{"formula": "FeCoNi", "sg": "P3m1", "lab value": "FeCoNi (alloy, Fm-3m): shear modulus = 65 GPa (isotropic average from single-crystal sound velocities); FeCoNi (fcc, Fm-3m): Young's modulus = 162.3 GPa (tensile test)", "xc": "EAM (force field)", "Hill shear modulus [GPa]": 55.36, "Hill Young's modulus EH [GPa]": 148.5, "single-crystal elastic constant C11 [GPa]": 273.5, "single-crystal elastic constant C12 [GPa]": 114.4, "single-crystal elastic constant C13 [GPa]": 82.26, "single-crystal elastic constant C33 [GPa]": 297.8}
{"formula": "InAl2Sb3", "sg": "P3m1", "case": "(11-20) surface, 4.4 Å film", "xc": "DFT-r2SCAN", "surface energy [J m-2]": 0.46}
{"formula": "rhombohedral Ni3S2", "xc": "DFT-PBE", "density of states within about 0.2 eV of the Fermi energy [states/eV per atom]": 0.394}
{"formula": "Cu1 Ni2 Zn1(110) surface", "sg": "Fm-3m, cubic", "case": "t_film = 8.0 Å", "xc": "DFT-PBE", "calculated band gap Eg [eV]": 0.00}
{"formula": "Al2 C2 Nb1 Ti3", "sg": "P3m1, trigonal", "xc": "DFT-r2SCAN", "density of states within about 0.4 eV of the Fermi energy [states/eV per atom]": 0.332}
{"formula": "Mo1 O10 Sn2 W1", "sg": "Pm, monoclinic", "xc": "DFT-PBEsol", "total (electronic + ionic) dielectric constant": 9.0}
{"formula": "Au1 Pb8 Pd1", "sg": "C222, orthorhombic", "xc": "PET-MAD-S 1.6 (machine-learned potential)", "E_form [eV/atom]": -0.11}
{"formula": "Ag1 Au2 Sn1(110) surface", "sg": "Cmcm, orthorhombic", "case": "t_film = 10.2 Å", "xc": "DFT-PBEsol", "remark": "doubtful", "electron work function [eV]": 4.67}
{"formula": "La1 Y1", "sg": "R3m, rhombohedral", "xc": "DFT-r2SCAN", "density of states within about 0.2 eV of the Fermi energy [states/eV per atom]": 1.454}
{"formula": "Pt1 Si1 Ti1", "sg": "I-4m2, tetragonal", "case": "Ta atom occupying a Ti lattice site, (001) biaxial strain ε∥ = -0.8% (ordered-cell indexing), 6.25% Ta", "xc": "DFT-PBE", "remark": "doubtful: the moment doesn't fit the electron count, so bands are partly filled on this k-mesh", "total spin moment per cell [Bohr magnetons]": 0.770, "maximum site-projected spin moment [Bohr magnetons]": 0.048}
{"formula": "O2 Si1(110) surface", "sg": "C2221, orthorhombic", "case": "t_film = 8.8 Å", "lab value": "O2 Si1 (amorphous): mean surface energy = 0.259 J/m² (296 K, surface enthalpy, dried precipitated silica gel, heat of solution calorimetry)", "xc": "non-SCC DFTB (tight binding)", "surface energy [J m-2]": 0.69}
{"formula": "ordered AlP0.6As0.4(11-20) surface", "sg": "R3m, rhombohedral", "case": "t_film = 5.9 Å", "xc": "DFT-PBEsol", "surface energy [J m-2]": 0.96}
{"formula": "Cr1 Sn2", "sg": "P6222, hexagonal", "xc": "DFT-PBEsol", "E_form [eV/atom]": 0.34}
{"formula": "Cr2Al", "case": "(110) film, about 8 Å thick", "xc": "DFT-PBEsol", "remark": "doubtful", "density of states within about 0.2 eV of the Fermi energy [states/eV per atom]": 0.734}
{"formula": "Mo2 Nb1(100) surface", "sg": "Fmmm, orthorhombic", "case": "t_film = 4.8 Å", "xc": "DFT-PBE", "electron work function [eV]": 3.67}
{"formula": "4H-ZnS", "lab value": "band gap = 3.85 eV (4H)", "xc": "B3LYP", "calculated largest energy gap near the Fermi level [eV]": 3.767, "calculated HOMO-LUMO gap [eV]": 3.767}
{"formula": "Mn1 Ni3 O4", "sg": "P2/m, monoclinic", "case": "Al atom occupying a Mn lattice site, substitution level 1/4", "xc": "DFT-r2SCAN", "total spin moment per cell [Bohr magnetons]": 4.854, "maximum site-projected spin moment [Bohr magnetons]": 4.109}
{"formula": "Zn3SiGe2N6", "sg": "C2/m", "xc": "DFT-HSE06", "calculated largest energy gap near the Fermi level [eV]": 2.427, "calculated HOMO-LUMO gap [eV]": 2.427}
{"formula": "ZnSn2O5", "sg": "Cmcm", "case": "(001) surface, 5.1 Å film", "xc": "rigid-ion Morse (force field)", "surface energy [J m-2]": 2.02}
{"formula": "Mn3O4", "sg": "I41/amd", "lab value": "ordered moment = 4.34 μB (hausmannite, for Mn, 4.7 K, tetrahedral A site)", "xc": "HSE03", "remark": "not the ground state", "calculated largest energy gap near the Fermi level [eV]": 1.957, "calculated HOMO-LUMO gap [eV]": 1.957, "maximum site-projected spin moment [Bohr magnetons]": 4.511}
{"formula": "Bi2 I2 Mn1 P2", "sg": "R-3m, rhombohedral", "case": "two-dimensional crystal, layer count 1", "xc": "DFT (LDA)", "total magnetic moment per atom [μB/atom]": 0.69}
{"formula": "Na1 Sb1 Se1 Te1", "sg": "R3m, rhombohedral", "case": "neutral Se antisite on the Sb site, 28-atom supercell", "xc": "DFT-HSE06", "calculated HOMO-LUMO gap [eV]": 0.451, "maximum site-projected spin moment [Bohr magnetons]": 0.174}
{"formula": "Ge3 Hf1 O16 Si4", "sg": "P1, triclinic", "xc": "DFT-PBEsol", "me* [m_e]": 0.65}
{"formula": "Co1 Ru1(110) surface", "sg": "P4/mmm, tetragonal", "case": "t_film = 3.6 Å", "xc": "DFT-PBEsol", "electron work function [eV]": 4.87}
{"formula": "N2 Sc1 Y1(110) surface", "sg": "P4/mmm, tetragonal", "case": "t_film = 9.4 Å", "xc": "AM05", "remark": "doubtful: it includes the strain energy of another functional's geometry", "surface energy [J m-2]": 1.02}
{"formula": "Ga2 Li1 Pt1", "sg": "Fm-3m, cubic", "case": "Sn atom occupying a Ga lattice site, substitution level 1/16", "xc": "SCAN", "density of states within about 0.4 eV of the Fermi energy [states/eV per atom]": 0.218}
{"formula": "Hg3 Li1", "sg": "P63/mmc, hexagonal", "xc": "DFT-r2SCAN", "average volume per atom [A^3/atom]": 21.6}
{"formula": "ordered Mo0.5W0.5Se2", "sg": "P-6m2, hexagonal", "case": "Bi atom occupying a Se lattice site (next to 3 Mo), substitution level 1/16", "xc": "PBE+D3(BJ)", "cell length a [Å]": 3.280, "c lattice constant [Å]": 12.96, "mean dopant–neighbour distance over the 3 closest atoms [Å]": 2.856, "relative variation of the volume per atom [%]": 1.948}
{"formula": "Al2 As1 Ga1 P2", "sg": "Imm2, orthorhombic", "xc": "DFT-PBE", "Hill shear modulus [GPa]": 45.37, "Hill Young's modulus EH [GPa]": 113.4, "mixing energy relative to GaAl2P3 and GaAl2As3 in the Imm2 structure [meV per atom]": 1.186}
{"formula": "HfZr3", "sg": "P63/mmc", "case": "(0001) surface, 5.1 Å film", "xc": "DFT-PBEsol", "average distance from each atom to its closest neighbor [Å]": 2.906, "separation of the film's two opposite outermost atomic planes [Å]": 2.337, "shortest interatomic distance [Å]": 2.906}
{"formula": "S2 Ta1 Te2 Zr1", "sg": "P2/m, monoclinic", "xc": "DFT-PBEsol", "remark": "doubtful: it includes the strain energy of another functional's geometry", "mixing energy relative to TaZrS4 and TaZrTe4 in the P2/m structure [meV per atom]": 16.29}
{"formula": "ordered Sn0.2Si0.8C", "sg": "P3m1, trigonal", "xc": "DFT-HSE06", "calculated largest energy gap near the Fermi level [eV]": 1.359, "calculated HOMO-LUMO gap [eV]": 1.359}